Calculated properties

PBE gives tetragonal SrZrO$_3$ (I4/mcm) a unit cell dimension a of 5.809 Å, a c lattice constant of 8.402 Å, a D$_{calc}$ of 5.314 g/cm³, a ⟨d$_{NN}$⟩ of 2.209 Å and a Zr–neighbour distance averaged over the 6 closest atoms of 2.107 Å. As measured, it has a = 5.85, c = 8.295 Å (tetragonal, high-temperature form, above 900 C) and a density of 5.3 g/cm³ (tetragonal perovskite, 1173 K, theoretical density).

PBEsol gives Au (Im-3m) a unit cell dimension a of 3.241 Å.

PBE predicts that hexagonal diamond Si has a unit cell dimension a of 3.850 Å and a c lattice constant of 6.363 Å. As measured, Si (P63/mmc) has a = 3.8, c = 6.28 Å (Si(IV), hexagonal hP4, 293 K, metastable phase).

PBEsol predicts that orthorhombic VCoSi (Pnma) has a unit cell dimension a of 5.892 Å, a cell length b of 3.520 Å, a c lattice constant of 6.751 Å, a D$_{calc}$ of 6.545 g/cm³, a ⟨d$_{NN}$⟩ of 2.310 Å and a minimum interatomic distance of 2.221 Å. Experimentally, it has a = 5.954, b = 3.596, c = 6.856 Å (293 K, diffraction, on the paper's own axes).

PBE gives Sn substituting for Ga (site 1 of 3) in Ga3AlO6 (Cm) (16.7% Sn) a unit cell dimension a of 12.56 Å, a cell length b of 3.101 Å, a c lattice constant of 5.949 Å, a doped-site bond distance d$_{avg}$, averaged over the 6 nearest neighbours of 2.151 Å and a relative change in volume per atom of 6.104 %.

PBE gives t-HfO$_2$ a unit cell dimension a of 3.589 Å, a c lattice constant of 5.229 Å, a D$_{calc}$ of 10.38 g/cm³, a ⟨d$_{NN}$⟩ of 2.064 Å and a Hf–neighbour distance averaged over the 4 closest atoms of 2.064 Å. In experiments on HfO2 (phase not stated), the density is 10.2 g/cm³.

PBE gives tungsten at the niobium position in rhombohedral Li$_2$TaNbO$_6$ (R$\bar{3}$) (1 in 4) a unit cell dimension a of 5.211 Å, a c lattice constant of 13.86 Å, a doped-site bond distance d$_{avg}$, averaged over the 6 nearest neighbours of 1.949 Å and a relative change in volume per atom of 0.029 %.

r2SCAN predicts that phosphorus at the antimony position in pyrochlore AgSbO$_3$ (1 in 8) has a unit cell dimension a of 10.14 Å, a doped-site bond distance d$_{avg}$, averaged over the 6 nearest neighbours of 1.731 Å and a relative change in volume per atom of -4.176 %.

PBEsol predicts that cadmium at the arsenic position in trigonal K$_2$As$_2$SnS$_6$ (P$\bar{3}$) (1 in 6) has a unit cell dimension a of 6.561 Å, a c lattice constant of 7.377 Å, a doped-site bond distance d$_{avg}$, averaged over the 3 nearest neighbours of 2.579 Å and a relative change in volume per atom of -1.158 %.

LDA gives stishovite (SiO2) (P42/mnm) a unit cell dimension a of 4.163 Å, a c lattice constant of 2.673 Å, a D$_{calc}$ of 4.308 g/cm³, a ⟨d$_{NN}$⟩ of 1.760 Å and a Si–neighbour distance averaged over the 6 closest atoms of 1.773 Å. When it is measured, a = 4.178 Å (stishovite, 296 K, X-ray diffraction) and the density is 4.3 g/cm³ (stishovite, approximate).

r2SCAN+D3(BJ) predicts that arsenic at the selenium position (next to 3 Ga) in trigonal InGa$_3$Te$_2$Se$_2$ (P3m1) (1 in 8) has a unit cell dimension a of 4.000 Å, a c lattice constant of 16.37 Å, a doped-site bond distance d$_{avg}$, averaged over the 3 nearest neighbours of 2.457 Å and a relative change in volume per atom of -1.059 %.

PBEsol gives trigonal ordered Ga$_{0.5}$Al$_{0.5}$P (P3m1) a unit cell dimension a of 3.846 Å and a c lattice constant of 18.99 Å.

PBEsol gives gallium at the silicon position (site 3 of 4) in orthorhombic ordered Hf$_{0.5}$Ti$_{0.5}$Si$_2$ (Amm2) (5% Ga) a unit cell dimension a of 3.601 Å, a cell length b of 3.590 Å, a c lattice constant of 13.90 Å, a doped-site bond distance d$_{avg}$, averaged over the 8 nearest neighbours of 2.657 Å and a relative change in volume per atom of 0.416 %.

PBEsol gives tetragonal CsPbBr$_3$ (I4/mcm) a unit cell dimension a of 8.115 Å, a c lattice constant of 11.91 Å, a D$_{calc}$ of 4.910 g/cm³, a ⟨d$_{NN}$⟩ of 3.106 Å and a minimum interatomic distance of 2.965 Å. In the lab, CsPbBr3 (orthorhombic, Pnma) shows a density of 4.86 g/cm³.

PBEsol predicts that nitrogen at the oxygen position (next to 2 Hf and 1 Sn) in orthorhombic HfSnO$_4$ (Cmmm) (under -0.8% of biaxial strain in the (010) plane ({110} on the underlying tetragonal axes), 12.5% N) has a unit cell dimension a of 6.720 Å, a cell length b of 6.860 Å, a c lattice constant of 3.169 Å, a doped-site bond distance d$_{avg}$, averaged over the 3 nearest neighbours of 2.092 Å and a relative change in volume per atom of 0.256 %.

PBE gives rhombohedral Al$_2$CS (R3m) (under -2% of biaxial strain in the (0001) plane (on the ordered crystal's own axes)) a unit cell dimension a of 3.386 Å and a c lattice constant of 18.39 Å.

r2SCAN gives Na substituting for Ba in Ba2ZrTaO6 (Cmmm) (1 in 6) a unit cell dimension a of 5.842 Å, a cell length b of 5.844 Å, a c lattice constant of 8.273 Å, a doped-site bond distance d$_{avg}$, averaged over the 12 nearest neighbours of 2.942 Å and a relative change in volume per atom of -1.335 %.

PBEsol predicts that zirconium at the titanium position in L12 TiZn$_3$ (25% Zr) has a unit cell dimension a of 3.896 Å, a doped-site bond distance d$_{avg}$, averaged over the 12 nearest neighbours of 2.795 Å and a relative change in volume per atom of 3.144 %.

PBEsol predicts that CuGaSe2 (P3m1) has a unit cell dimension a of 3.948 Å and a c lattice constant of 6.444 Å.

PBEsol predicts that aluminum at the zinc position (site 1 of 3) in trigonal Mg$_2$CdZn$_3$O$_6$ (P3m1) (1 in 9) has a unit cell dimension a of 3.291 Å, a c lattice constant of 15.99 Å, a doped-site bond distance d$_{avg}$, averaged over the 4 nearest neighbours of 1.803 Å and a relative change in volume per atom of -0.244 %.

LDA predicts that trigonal YAgSe$_2$ (P3m1) has a unit cell dimension a of 4.138 Å, a c lattice constant of 6.602 Å, a D$_{calc}$ of 6.016 g/cm³, a ⟨d$_{NN}$⟩ of 2.614 Å and a minimum interatomic distance of 2.535 Å. As measured, YAgSe2 (orthorhombic, AgErSe2 type, P212121) has a density of 5.79 g/cm³ (X-ray density).

PBEsol predicts that monoclinic LiScTe$_4$ (P2$_1$/c) has a unit cell dimension a of 6.922 Å, a cell length b of 6.970 Å, a c lattice constant of 6.957 Å, a D$_{calc}$ of 5.564 g/cm³, a ⟨d$_{NN}$⟩ of 2.818 Å and a lattice angle β of the conventional cell of 90.38 degrees.

rev-vdW-DF2 gives PtSnMoSe6 (R3) a unit cell dimension a of 6.640 Å, a c lattice constant of 16.39 Å, a D$_{calc}$ of 7.034 g/cm³, a ⟨d$_{NN}$⟩ of 2.556 Å and an average layer spacing d$_{avg}$ of 5.463 Å.

PBEsol gives gallium at the silicon position (site 4 of 5) in trigonal SnSi$_5$C$_4$Ge$_2$ (P3m1) (1 in 15) a unit cell dimension a of 3.360 Å, a c lattice constant of 17.47 Å, a doped-site bond distance d$_{avg}$, averaged over the 4 nearest neighbours of 2.128 Å and a relative change in volume per atom of 0.546 %.